Calculated properties

Task: estimate the HSE result for Lu3O4F [C2/c].
Answer: computed E_g 3.83 eV

Q: What does HSE give for rhombohedral GeO [R3m]?
A: The computed E_g is 2.03 eV.

When Ag2S4SiSr (I-42m) is measured, the band gap is 2.08 eV (tetragonal Ag2BaGeS4 type, powder, diffuse reflectance).
Task: estimate the DD-r2SCANH with spin-orbit coupling result for tetragonal Ag2S4SiSr [I-42m].
Answer: computed E_g 2.23 eV

Q: What does GGA-PBE give for orthorhombic PrRe2Si2 [Imma] (remark: 4f levels left out)?
A: The computed E_g is 0.00 eV.